{"formula": "B82 Ni2In", "xc": "DFT-PBE", "average volume per atom [Å^3/atom]": 14.2, "expt.": "volume = 12.97 Å³/atom (diffraction)"}
{"formula": "Li2AgCd", "sg": "F-43m", "xc": "DFT (r2SCAN)", "average volume per atom [Å^3/atom]": 17.4}
{"formula": "ZnS", "sg": "P3m1", "case": "(0001) in-plane biaxial strain of -1%", "xc": "Stillinger-Weber (force field)", "average volume per atom [Å^3/atom]": 19.6, "expt.": "unstrained ZnS (8-layer polytype, P63mc): volume = 19.71 Å³/atom (diffraction)"}
{"formula": "SrFeGaO4", "sg": "Pnma", "xc": "PBE+U", "average volume per atom [Å^3/atom]": 11.6}
{"formula": "ordered Ga0.5Al0.5Sb", "sg": "R3m", "xc": "PET-OMAD-S+D3(BJ) (machine-learned potential)", "average volume per atom [Å^3/atom]": 27.9}
{"formula": "SbNbS4", "sg": "P-6m2", "case": "(0001) in-plane biaxial strain of -1%", "xc": "PBE+D3(BJ)", "average volume per atom [Å^3/atom]": 19.9}
{"formula": "CoCu", "sg": "P-6m2", "case": "(11-20) in-plane biaxial strain of -2.4%", "xc": "DFT-PBEsol", "average volume per atom [Å^3/atom]": 10.7}
{"formula": "ordered InP0.25As0.75", "sg": "Pc", "xc": "PET-MAD-S 1.6 (machine-learned potential)", "average volume per atom [Å^3/atom]": 27.7}
{"formula": "Sr4MnSn3O12", "sg": "P4/mmm", "xc": "PBE+U", "average volume per atom [Å^3/atom]": 13.4}
{"formula": "GeSi2O6", "sg": "C2", "case": "(001) in-plane biaxial strain of -0.75%", "xc": "PET-OMat-S (machine-learned potential)", "average volume per atom [Å^3/atom]": 13.5}
{"formula": "WPtTe4", "sg": "Cm", "xc": "DFT (LDA)", "average volume per atom [Å^3/atom]": 25.1}
{"formula": "B2 MgAg", "sg": "Pm-3m", "xc": "PET-OMAD-S (machine-learned potential)", "average volume per atom [Å^3/atom]": 17.7, "expt.": "volume = 18.00 Å³/atom (diffraction)"}
{"formula": "Rb2CdSe2O6", "sg": "R-3m", "xc": "PET-MAD-S 1.6 (machine-learned potential)", "average volume per atom [Å^3/atom]": 17.1, "expt.": "volume = 17.07 Å³/atom (298 K, diffraction)"}
{"formula": "SnGeSi4", "sg": "P3m1", "case": "uniaxial strain ∥ [1-100]: +0.75%", "xc": "DFT (LDA)", "average volume per atom [Å^3/atom]": 22.0}
{"formula": "LuPdIn", "sg": "P-62m", "case": "(0001) in-plane biaxial strain of +2%", "xc": "DFT-PBEsol", "average volume per atom [Å^3/atom]": 20.5}
{"formula": "zinc-blende HgTe", "case": "external pressure of 3 GPa", "xc": "Stillinger-Weber (force field)", "average volume per atom [Å^3/atom]": 31.6, "expt.": "HgTe (F-43m) at ambient pressure: volume = 34.01 Å³/atom (diffraction)"}